DFT results

crystal, symmetry, system, theory, remark, result, measured
ordered MgS0.5Te0.5, R-3m, -, HSE, -, volume 21.6 Å3/atom, -
CaMgCdSb2, Cm, -, HSE06@PBE, -, computed energy band gap 1.17 eV, -
HfTiMnRu, P4mm, -, WC, -, density of states within about 0.2 eV of the Fermi energy 0.642 states/eV per atom; ⟨vF⟩ 4.150 10⁵ m/s; spin polarization near EF -48.35 %; maximum atom-resolved spin moment 0.749 Bohr magnetons, -
BaSrAuBi, F-43m, -, GGA-PBEsol, -, bulk modulus K 38 GPa, -
Sc3Pt2Al, Immm, (001)-plane biaxial strain: -1%, r²SCAN, -, density of states within about 0.2 eV of the Fermi energy 0.592 states/eV per atom; energy relative to the unstrained structure 1.836 meV atom⁻¹; avg. in-plane stress (+ = tension) -1.685 GPa, -
Cs2LiRhCl6, P-3m1, -, optB88-vdW, -, single-crystal elastic constant C33 44.09 GPa; single-crystal elastic constant C44 6.24 GPa; Poisson's ratio (Voigt–Reuss–Hill average) 0.279; polycrystalline longitudinal sound velocity 2.993 km s⁻¹; polycrystalline shear wave velocity 1.658 km s⁻¹; Debye temperature from elastic wave velocities 184.2 K, -
ordered Sr0.5Ca1.5Bi3, C2, -, MACE-MPA-0 (machine-learned potential), -, ΔEf -0.64 eV atom⁻¹, -
In5PAs2Sb2, Imm2, under +3.6% shear between [100] and [001], r²SCAN, -, energy relative to the unstrained structure 4.250 meV atom⁻¹; shearing stress 1.250 GPa, -
CaBeGe, F-43m, -, HSEsol, -, computed energy band gap 1.05 eV, -
Ta2NbV3Mn6, Cmmm, -, mBEEF, -, density of states within about 0.4 eV of the Fermi energy 0.353 states/eV per atom, -
LaPtCu4, F-43m, -, GGA-PBEsol, -, density of states within about 0.2 eV of the Fermi energy 0.525 states/eV per atom; shear modulus (VRH average) 46.08 GPa; VRH Young's modulus 124.1 GPa; single-crystal elastic constant C11 194.5 GPa; single-crystal elastic constant C12 104.9 GPa; single-crystal elastic constant C44 46.95 GPa, -
Cd2PbO4, C2/m, -, GGA-PBEsol, -, bulk modulus K 72 GPa, -
CsInSe2, C2/c, -, r²SCAN+SOC, -, ΔEf -1.12 eV atom⁻¹, -
orthorhombic CsPbBr3, Pnma, uniaxial [100] strain of -2.4%, r²SCAN, -, d_max from Pb to its first coordination shell 3.246 Å; mean transverse normal strain 0.801 %, -
Al3CuNi2, Imma, -, r²SCAN, -, bulk modulus K 136 GPa, -
CaAuSi, P4/nmm, constrained to the CaRhSi lattice, GAM, -, computed energy band gap 0.00 eV, -
Cu2ZnGeSe2Te2, Fmm2, constrained to the Cu2CdGeSe2Te2 lattice, TM, -, density of states within about 0.2 eV of the Fermi energy 0.114 states/eV per atom, -
Cd2Ge2PSbAs2, C2, -, r²SCAN, -, Ge–neighbour distance averaged over the 4 closest atoms 2.474 Å, -
NbAuAl2, P4/mmm, (100)-plane biaxial strain: +1%, r²SCAN, -, softest optical mode frequency at q = 0 (negative if unstable) 73.96 cm^-1, -
PbCl4, C2/c, at 4.5 GPa, PBEsol+D3(BJ), -, volume 22.5 Å3/atom, "PbCl4 (C2/c) at ambient pressure: volume = 30.40 Å³/atom (150 K, diffraction)"
TaTiN, P-3m1, -, r²SCAN, -, crystal density 10.49 g/cm^3; average distance from each atom to its closest neighbor 2.139 Å; lattice parameter a 3.032 Å; c 9.655 Å; mean distance d_avg of the 3 nearest atoms from the Ti site 2.109 Å, -
AgCd2GaSe4, Pmn2_1, constrained to the AgCd2GaS4 lattice, GGA-PBEsol, without LO-TO splitting, highest phonon wavenumber at q = 0 (without LO–TO splitting) 296 cm^-1, -
Mg2SnSiP4, I-4, -, TM, doubtful: it includes the strain energy of another functional's geometry, ΔEf -0.36 eV atom⁻¹, -
Zr2PdPt3Al2, P3m1, constrained to the Zr2PdNi3Al2 lattice, r²SCAN, -, density of states within about 0.2 eV of the Fermi energy 0.505 states/eV per atom, -
Co2Sn3Pb, Fmm2, at 6 GPa, r²SCAN+SOC, -, volume 17.7 Å3/atom, -
BaCoNiSb2, I-4m2, -, r²SCAN, -, crystal density 7.032 g/cm^3; average distance from each atom to its closest neighbor 2.746 Å; lattice parameter a 4.415 Å; c 12.08 Å; mean distance d_avg of the 4 nearest atoms from the Sb site 2.535 Å, -
Cu2Ge3S2Se3, R3m, at 0.5 GPa, HSE, -, computed energy band gap 0.00 eV, -
Ba2SbBr, P4/mmm, -, AM05, -, volume 40.6 Å3/atom, -
BaMoAsO6, P312, -, GGA-PBEsol, doubtful; without LO-TO splitting, highest phonon wavenumber at q = 0 (without LO–TO splitting) 725 cm^-1, -
In3GaAsSb3, R3m, -, GGA-PBEsol, -, "single-crystal elastic constant C44 20.80 GPa; Poisson's ratio (Voigt–Reuss–Hill average) 0.289; theoretical Vickers hardness (Hv, empirical model) 3.477 GPa; polycrystalline longitudinal sound velocity 3.714 km s⁻¹; polycrystalline shear wave velocity 2.022 km s⁻¹; Debye temperature from elastic wave velocities 212.7 K", -
ordered Mg0.5Hg0.5Se, R3m, -, HSE, -, computed energy band gap 1.12 eV, -
Eu6STe5, C2/m, -, GGA-PBEsol, -, computed energy band gap 0.00 eV, -